When Mo6AgS8 (R-3) is calculated with PBE (remark: doubtful), the density of states within about 0.4 eV of the Fermi level is 0.538 states/eV per atom.

We ran r2SCAN on SiZr (No. 63) and found that its density of states within about 0.4 eV of the Fermi level is 0.337 states/eV per atom.

We ran rev-vdW-DF2 on MoS$_{8}$Sn$_{2}$Ta (No. 25) (biaxially strained by +0.5% in the (010) plane) (remark: doubtful: it relaxed to a cell whose proportions differ from the given one's by over 8%) and found that its density of states within about 0.4 eV of the Fermi level is 0.453 states/eV per atom, its energy relative to the unstrained cell is 0.199 meV/atom and its mean in-plane stress, positive in tension is 0.431 GPa.

When MnNi$_{6}$Pd$_{5}$ (No. 123) is calculated with WC, the density of states within about 0.4 eV of the Fermi level is 1.443 states/eV per atom, the spin polarisation near the Fermi level is -36.79 % and the largest spin moment on one atom is 3.185 μB.

We ran AM05 on Hf2ZrNbO8 (Pmm2) (-0.75% uniaxial strain along [100]) (remark: doubtful) and found that its density of states within about 0.4 eV of the Fermi level is 0.257 states/eV per atom.

We ran AM05 on C$_{4}$Si$_{2}$Ta$_{3}$Ti$_{3}$ (No. 156) (biaxially strained by +4.5% in the (10-10) plane) (remark: doubtful: the average over energy may be far from the value at the Fermi level itself, and can even change the other way) and found that its density of states within about 0.4 eV of the Fermi level is 0.377 states/eV per atom.

We ran rVV10 on CdZnO2 (P4mm) (remark: doubtful) and found that its density of states within about 0.4 eV of the Fermi level is 0.138 states/eV per atom.

We ran LAK on N$_{6}$Nb$_{4}$TaV (No. 174) and found that its density of states within about 0.4 eV of the Fermi level is 0.180 states/eV per atom.

We ran r2SCAN on B$_{2}$SiV$_{5}$ T2 phase (biaxially strained by +2% in the (001) plane) and found that its density of states within about 0.4 eV of the Fermi level is 0.456 states/eV per atom, its energy relative to the unstrained cell is 14.39 meV/atom and its mean in-plane stress, positive in tension is 10.04 GPa.

When Co$_{3}$PtSi$_{8}$ (No. 65) is calculated with PBE, the density of states within about 0.4 eV of the Fermi level is 0.281 states/eV per atom.

We ran PBE on N$_{8}$WZr$_{7}$ (No. 164) and found that its density of states within about 0.4 eV of the Fermi level is 0.448 states/eV per atom.

When FeLi$_{3}$N$_{2}$ (No. 72) (under an applied pressure of 12 GPa) is calculated with PBEsol, the density of states within about 0.4 eV of the Fermi level is 0.392 states/eV per atom, the spin polarisation near the Fermi level is -18.00 % and the largest spin moment on one atom is 0.307 μB.

When C$_{4}$Mo$_{2}$SiTi (No. 156) (ordered P3m1 structure with 30% unlike-atom pairs) is calculated with r2SCAN, the density of states within about 0.4 eV of the Fermi level is 0.467 states/eV per atom and the energy relative to the P3m1 order with 20% unlike pairs is 24.62 meV/atom.

We ran PBEsol on Fe$_{2}$KSe$_{3}$ (No. 63) and found that its density of states within about 0.4 eV of the Fermi level is 0.738 states/eV per atom, its spin polarisation near the Fermi level is 19.56 % and its largest spin moment on one atom is 2.445 μB. In experiments on it, the ordered moment is 2.1 μB (for Fe, 5 K, neutron powder diffraction).

When C$_{12}$LiZn (No. 191) (cell parameters taken from LiMgC$_{12}$) is calculated with PBE, the density of states within about 0.4 eV of the Fermi level is 0.179 states/eV per atom, the elastic constant C11 is 832.8 GPa, the elastic constant C12 is 105.8 GPa, the elastic constant C13 is 75.64 GPa, the elastic constant C33 is -12.86 GPa and the elastic constant C44 is 25.60 GPa.

When AlAs$_{3}$B$_{2}$ (No. 156) ((0001) biaxial strain, ε$_{∥}$ = +1.6%, ε$_{⊥}$ = 0) is calculated with LDA, the density of states within about 0.4 eV of the Fermi level is 0.209 states/eV per atom, the energy relative to the unstrained cell is 7.843 meV/atom and the mean in-plane stress, positive in tension is 4.525 GPa.

We ran PBEsol on FeMnNi$_{2}$ (No. 47) (biaxially strained by -0.75% in the (010) plane) and found that its density of states within about 0.4 eV of the Fermi level is 0.974 states/eV per atom, its largest spin moment on one atom is 2.799 μB, its energy relative to the unstrained cell is 1.049 meV/atom and its mean in-plane stress, positive in tension is -1.941 GPa.

We ran GFN1-xTB (tight binding) on Mo$_{3}$S$_{8}$Ta (No. 187) (biaxially strained by +1.5% in the (0001) plane) (remark: doubtful: it relaxed to a cell whose proportions differ from the given one's by over 8%) and found that its density of states within about 0.4 eV of the Fermi level is 0.228 states/eV per atom, its energy relative to the unstrained cell is 4.697 meV/atom and its mean in-plane stress, positive in tension is 2.724 GPa.

We ran rSCAN on HfN$_{6}$Zr$_{5}$ (No. 187) (biaxially strained by +2% in the (10-10) plane) and found that its density of states within about 0.4 eV of the Fermi level is 0.287 states/eV per atom.

We ran LDA on HfMoO$_{4}$ (No. 14) and found that its density of states within about 0.4 eV of the Fermi level is 0.403 states/eV per atom, its spin polarisation near the Fermi level is 38.90 % and its largest spin moment on one atom is 1.406 μB.

We ran LDA on AsSb$_{6}$SiZr$_{10}$ (No. 162) (-1% [0001] uniaxial strain) and found that its density of states within about 0.4 eV of the Fermi level is 0.491 states/eV per atom, its energy relative to the unstrained cell is 1.156 meV/atom and its uniaxial stress, positive in tension is -1.915 GPa.

When MoSi$_{8}$W$_{3}$ (No. 12) (uniaxial strain ∥ [100]: -2.25%, transverse dimensions constant) is calculated with PBEsol, the density of states within about 0.4 eV of the Fermi level is 0.118 states/eV per atom, the energy relative to the unstrained cell is 10.97 meV/atom and the uniaxial stress, positive in tension is -11.85 GPa.

When Lu$_{2}$Mg$_{9}$Sc (No. 164) (cell parameters taken from Lu$_{2}$ScTl$_{9}$) is calculated with PBEsol+SOC, the density of states within about 0.4 eV of the Fermi level is 0.851 states/eV per atom.

We ran r2SCAN+rVV10 on Ga$_{2}$Pt$_{2}$ScTa (No. 26) and found that its density of states within about 0.4 eV of the Fermi level is 0.590 states/eV per atom.